DFT results

1. ordered Cd0.125Zn0.875O [Amm2, #38]: MACE-MPA-0 (machine-learned potential) bulk modulus K 120 GPa
2. rocksalt TiN [Fm-3m, #225]: DFT-PBE DOS within ~0.2 eV of EF 0.421 states/eV per atom, average band velocity magnitude at EF 7.083 10⁵ m/s
3. NaBiTi2O6 [P4mm, #99], at 8 GPa: optB88-vdW calculated band gap 2.3 eV; vs experiment: Bi0.5Na0.5TiO3 (rhombohedral perovskite, R3c) at ambient pressure: band gap 3.3 eV
4. Mo3Fe3Ge2 [Pmmm, #47], -4.5% uniaxial strain along [100]: DFT (LDA) (remark: doubtful) DOS within ~0.2 eV of EF 0.947 states/eV per atom, spin polarization ratio near the Fermi energy -11.15 %, maximum atom-resolved spin moment 2.145 μB
5. rock-salt ZrN [Fm-3m]: DFT-PBE (remark: without LO-TO splitting) highest optical phonon frequency at Γ 477 cm^-1
6. matlockite-type SrFCl: DFT-PBEsol static dielectric constant ε0 9; vs experiment: static permittivity 7 (along c)
7. Pb2NbZrO6 [P4/mmm, #123]: SevenNet-l3i5 (machine-learned potential) minimum optical phonon frequency ω_min at the Γ point (imaginary modes negative) -105.3 cm^-1
8. TlCrO2F2 [P21/m, #11]: PBE+U lattice parameter along the a axis 7.086 Å, lattice constant b 3.665 Å, lattice parameter c 8.249 Å, conventional unit cell angle β 111.6 deg
9. Fe3PtPdNi [Amm2, #38], -0.8% uniaxial strain along [100]: DFT-PBE DOS within ~0.4 eV of EF 0.773 states/eV per atom, spin polarization ratio near the Fermi energy -50.41 %, maximum atom-resolved spin moment 2.905 μB, strain energy Es 0.705 meV per atom, uniaxial stress (+ tensile, − compressive) -2.059 GPa
10. Ga5AlAs6 [Cm]: vdW-DF-cx hole effective mass mh* harmonically averaged over directions 0.110 m₀
11. Ga3AsSb2 [Imm2, #44], -2.4% uniaxial strain along [100]: PBE+D3 (remark: doubtful: the pseudopotential, basis or grid may have caused an error) minimum optical phonon frequency ω_min at the Γ point (imaginary modes negative) -56.69 cm^-1
12. ordered GeS0.5Se0.5 [Pmn21, #31]: DFT-PBEsol calculated band gap 0.7 eV; vs experiment: GeS0.5Se0.5 (alloy, Pnma): band gap 1.28 eV (optical absorption)
13. ScInGa2Se6 [P-3m1, #164]: DFT-r2SCAN cell volume per atom 25 Å3/atom
14. Na2CdSnSe4 [I-42m, #121]: HSE06@PBE calculated band gap 2.2 eV
15. CdHg2SeTe2 [P3m1]: DFT-r2SCAN minimum optical phonon frequency ω_min at the Γ point (imaginary modes negative) 19.92 cm^-1
16. B20 CoSi [P213], +2.4% biaxial strain in the (111) plane, other dimensions held: DFT-PBE strain energy Es 19.23 meV per atom, average in-plane normal stress (+ tensile, − compressive) 11.02 GPa
17. ZrHf2O6 [C222, #21], on the lattice of GeHf2O6: DFT-PBEsol minimum optical phonon frequency ω_min at the Γ point (imaginary modes negative) -144.2 cm^-1
18. Sr2RuSnO6 [I4/m]: DFT-PBE (remark: not the ground state) lattice parameter along the a axis 5.676 Å, lattice parameter c 8.195 Å, volumetric mass density 6.177 g cm⁻³, mean nearest-neighbor separation 2.132 Å
19. ferroelectric LiTaO3 [R3c]: DFT (LDA) calculated band gap 3.8 eV; vs experiment: band gap 4.6 eV
20. ordered W0.5Mo0.5Te2 [P-6m2, #187], +1.6% biaxial strain in the (0001) plane: rev-vdW-DF2 (remark: doubtful) strain energy Es 5.692 meV per atom
21. beta-Sn3N4 [P63/m], +1.5% uniaxial strain along [0001]: DFT-PBE cell volume per atom 17 Å3/atom
22. GaC6 [P6/mmm]: DFT (LDA) DOS within ~0.2 eV of EF 0.281 states/eV per atom
23. LaPtAl3 [I4mm, #107]: DFT-PBEsol cell volume per atom 20 Å3/atom
24. CaPdH3 [Pm-3m, #221], on the lattice of CaNiH3: DFT-PBEsol (remark: doubtful) DOS within ~0.2 eV of EF 0.129 states/eV per atom